Calculated properties

formula	symmetry	case	theory	remark	result	measured
NiPtF6	R-3	(0001) biaxial strain, ε = -1.5%	DFT (LDA)	-	cell parameter a 4.696 Å; length of lattice vector c 13.65 Å; density 7.026 g/cm^3; avg. NN distance rNN 1.926 Å; shortest center-to-vertex distance in the Ni coordination polyhedron 1.924 Å; d_max from Ni to its first coordination shell 1.924 Å	unstrained NiPtF6 (LiSbF6 type, R-3): density = 6.35 g/cm³ (powder); unstrained NiPtF6 (R-3): a = 5.005 Å (X-ray diffraction)
TiNbNi2Si4	P2/m	-	MACE-MPA-0 (machine-learned potential)	-	lowest optical-branch frequency at the BZ center (negative for an imaginary mode) 105.8 cm-1	-
WMoO5	Amm2	(001) biaxial strain, ε = +1.2%	SevenNet-0 (machine-learned potential)	-	volume per atom 14.4 Å3/atom	-
Ni2Cu3Al2	R3m	-	EAM (force field)	doubtful: it relaxed to a cell whose proportions differ from the given one's by over 8%; without LO-TO splitting	top zone-centre optical mode 280 cm-1	-
ZrHf4N5	R-3m	-	BLYP	-	density of states within about 0.2 eV of the Fermi energy 0.329 states/eV per atom	-
GeSSe	Cc	uniaxially strained by -2% along [001]	DFT-PBE	-	strain energy Es 1.398 meV atom⁻¹; uniaxial stress (+ tensile, − compressive) -0.716 GPa	-
NbW2MoS8	Pmm2	-	PBE+D3(BJ)	-	cell parameter a 3.191 Å; unit-cell parameter b 11.96 Å; length of lattice vector c 5.532 Å; density 6.393 g/cm^3; avg. NN distance rNN 2.410 Å; shortest center-to-vertex distance in the S coordination polyhedron 2.404 Å	-
TiSiO4	Cmmm	+1.5% biaxial strain in the (001) plane, other dimensions held	DFT-PBEsol	doubtful	mean high-frequency relative permittivity 5.805	-
K3As5O9	P31m	-	DFT-r2SCAN	doubtful	hole conductivity effective mass (directional harmonic mean) 2.147 m0	-
TaSnS3Se	P3m1	same cell size and shape as VSnS3Se	DFT (LDA)	-	density of states within about 0.2 eV of the Fermi energy 0.353 states/eV per atom	-
BaSc2TiO6	R32	-	MACE-MPA-0 (machine-learned potential)	-	lowest optical-branch frequency at the BZ center (negative for an imaginary mode) -315.4 cm-1	-
In3NPAs	P3m1	-	SCAN	-	density of states within about 0.2 eV of the Fermi energy 0.104 states/eV per atom	-
ZnCr2Mn2O8	Cmce	-	DFT-r2SCAN	-	magnetic moment 0.92 μB/atom	-
K2NaV3F12	R-3m	-	PBE+U	-	volume per atom 16.5 Å3/atom	-
fcc Ca	-	-	DFT-r2SCAN	-	volume per atom 43.1 Å3/atom	volume = 43.93 Å³/atom (298 K, diffraction)
HfMoS4	C2/m	-	PBE+D3(BJ)	-	average Mo-site bond length (6 nearest neighbors) 2.442 Å	-
Ge3C	P-4m2	-	GFN1-xTB (tight binding)	-	volume per atom 18.0 Å3/atom	-
SrCaTiO4	I4mm	-1% biaxial strain in the (001) plane	RPBE	doubtful	conduction-band effective mass 0.60 m0	-
GeBi2Se4	R-3m	-	DFT (LDA)	without LO-TO splitting	top zone-centre optical mode 201 cm-1	-
Sb2Te3	-	isolated sheet	DFT-PBE	-	lowest optical-branch frequency at the BZ center (negative for an imaginary mode) 44.21 cm-1	-
Ca3ZrTi2O9	P4/mmm	-	DFT-PBEsol	-	lowest optical-branch frequency at the BZ center (negative for an imaginary mode) -258.4 cm-1	-
GaIn2PAs2	I-4m2	-	PBE+D3(BJ)	-	formation energy from the elements -0.21 eV per atom	-
SnTaS2Te2	-	isolated sheet	DFT-PBEsol	-	work function φ 4.93 eV	-
V2H	I41/amd	(100) biaxial strain, ε = -2%	DFT-PBE	-	density of states within about 0.4 eV of the Fermi energy 0.680 states/eV per atom; strain energy Es 9.290 meV atom⁻¹; average in-plane stress (tensile positive) -7.602 GPa	-
RbYCrO4	P4/nmm	-	DFT-r2SCAN	-	magnetic moment 0.00 μB/atom	-
hcp Ni	-	-	DFT-PBE	-	elastic stiffness constant C13 122.7 GPa; elastic stiffness constant C33 335.1 GPa; elastic stiffness constant C44 56.42 GPa; maximum spin magnetic moment on a single atom 0.621 Bohr magnetons; VRH Poisson's ratio 0.324; longitudinal acoustic velocity (polycrystalline average) 5.782 km/s	Ni (Fm-3m): longitudinal speed of sound = 5.63 km/s (polycrystal, 293 K); Ni (fcc, Fm-3m): ordered moment = 0.6 μB (for Ni, 0 K, neutron diffraction); Ni (phase not stated): Poisson's ratio = 0.31 (polycrystal, 298 K, wrought, value given for metal and its alloys)
rock-salt ThN	Fm-3m	-	DFT-r2SCAN	-	cell parameter a 5.169 Å; density 11.83 g/cm^3; avg. NN distance rNN 2.585 Å	a = 5.159 Å (NaCl type, 298 K, melted in 1.5 atm N2, purest sample, Debye-Scherrer X-ray diffraction), density = 11.9 g/cm³
Pt2Cu3	I4/mmm	-	DFT-PBEsol	-	density of states within about 0.2 eV of the Fermi energy 0.637 states/eV per atom	-
GeSi5N8	Pm	-	DFT-PBE	-	cell parameter a 7.722 Å; unit-cell parameter b 2.957 Å; length of lattice vector c 7.746 Å; density 3.518 g/cm^3; avg. NN distance rNN 1.750 Å; β (conventional cell) 119.8 degrees	-
InGa3B4O12	R32	-	DFT-HSE06	-	calculated electronic band gap 4.10 eV	-
RbSrLaTeO6	F-43m	at 3 GPa	PET-OMat-S (machine-learned potential)	-	volume per atom 15.6 Å3/atom	-
Zn4S3Se	P3m1	-	MS2	-	calculated Eg^dir 1.813 eV	-